DFT results

When a sheet of HgNbSeS₂ is calculated with HSE06@PBE, the electron affinity is 4.24 eV.
We ran LDA on MgPb (space group P4/mmm) ((001) in-plane biaxial strain of +3.6%, no out-of-plane cell relaxation) and found that its density of states within about 0.2 eV of the Fermi level is 0.439 states/eV per atom, its mean Fermi velocity is 12.54 10⁵ m/s and its mean in-plane stress, positive in tension is 2.995 GPa.
We ran PBEsol on Mg₃Zn₅O₈ (space group Pm) (-1% strain applied along the [001] axis) and found that its mean electron effective mass is 0.24 m_e.
When KLiNb₂O₆ (space group R32) is calculated with PBE, the volume is 12.3 Å³/atom.
When a sheet of InGaS2 is calculated with WC (remark: doubtful), the hole mass (harmonic mean over directions) is 3.659 m_e.
We ran GFN1-xTB (tight binding) on SnSiGe₂ (space group Cm) and found that its volume is 25.2 Å³/atom.
We ran PET-OMat-S (machine-learned potential) on a sheet of WSeTe (remark: without LO-TO splitting) and found that its highest zone-center phonon frequency is 276 cm-1.
We ran LDA (VWN) on WS2 (space group Pa-3) (at 3 GPa) and found that its density of states within about 0.4 eV of the Fermi level is 1.004 states/eV per atom.
We ran r²SCAN+D3(BJ) on MoReS₂Se₂ (space group P6̄m2) ((0001) in-plane biaxial strain of +0.5%) and found that its volume is 18.8 Å³/atom.
When InAg3O2 (space group Pmma) is calculated with PBE, the bulk modulus is 46 GPa.
When Li₂HgGeO₄ (space group C222₁) (uniaxial ε_[010] = +3%, ε_⊥ = 0) is calculated with HSE06@PBE, the computed smallest direct gap is 2.956 eV.
When Pb₂ScNbO₆ (space group Pmm2) is calculated with HSEsol, the computed band gap is 3.46 eV. Experiment gives Pb2ScNbO6 (alloy, Pm-3m) a band gap of 3.2 eV (optical absorption edge).